rhombohedral Nb5CN4 (R-3m) was studied in r²SCAN+D3(BJ), where its N(E) within ~0.2 eV of E_F equals 0.396 states/eV per atom.
Within r2SCAN, Cu2InGaO4 (P2/m) is found to have a volume per atom of 12.3 Å^3/atom.
Within PBEsol, PtIn4 (Im-3m) is found to have a Voigt–Reuss–Hill shear modulus of 31.94 GPa, an isotropic Young's modulus in the Voigt–Reuss–Hill (VRH) scheme of 83.17 GPa, an elastic constant C11 of 105.6 GPa, an elastic constant C12 of 52.15 GPa, an elastic constant C44 of 35.98 GPa and a ħω_p (directional average) of 7.581 eV.
Within PBE, a sheet of WSnTe4 (remark: doubtful: it includes the strain energy of another functional's geometry) is found to have a ΔH_f of 0.09 eV per atom.
A sheet of Bi2Se2Te (-0.8% in-plane biaxial strain) was studied in RPBE+D3, where its E_strained − E_unstrained equals 1.213 meV/atom and its mean normal membrane stress (tension positive) equals -0.647 N/m.
Within SevenNet-l3i5 (machine-learned potential), orthorhombic Pb2ZrHfO6 (Pmm2) (remark: without LO-TO splitting) is found to have a highest phonon wavenumber at q = 0 (without LO–TO splitting) of 690 cm-1.
Within GLLB-SC, HfSn4S10 (P-3m1) is found to have an effective mass of electrons of 0.55 m₀.
hexagonal Ti2AlAs3 (P-6m2) was studied in PET-OMat-S (machine-learned potential), where its volume per atom equals 18.1 Å^3/atom.
Within PBE+U, orthorhombic Li2Tl3VF9 (Pmc21) is found to have a total magnetic moment per atom of 0.07 μB per atom.
Within PET-OMat-S (machine-learned potential), hexagonal Au2AgSb (P-6m2) is found to have an elastic constant C44 of 24.77 GPa and a Hill-averaged Poisson ratio of 0.439.
Within PBEsol, Sc2InGaO6 (Cm) is found to have a calculated electronic band gap of 3.34 eV.
tetragonal TeMoO6 (P4mm) was studied in PBE (remark: doubtful), where its unit-cell edge length c equals 3.888 Å.
K4Cl3Br (R-3m) was studied in PBE+D3, where its elastic constant C13 equals 10.81 GPa, its elastic constant C33 equals 22.85 GPa and its elastic constant C44 equals 11.39 GPa.
Within LDA, trigonal Mo2S3Se (P3m1) is found to have a volume per atom of 17.6 Å^3/atom.
Within PBEsol, SnSi5C2Ge4 (Pm) is found to have a volume per atom of 17.6 Å^3/atom.
Within PBE, wurtzite cadmium telluride (P63mc) is found to have a volume per atom of 36.4 Å^3/atom. Measurements on CdTe (F-43m) find a volume of 34.01 Å³/atom (diffraction).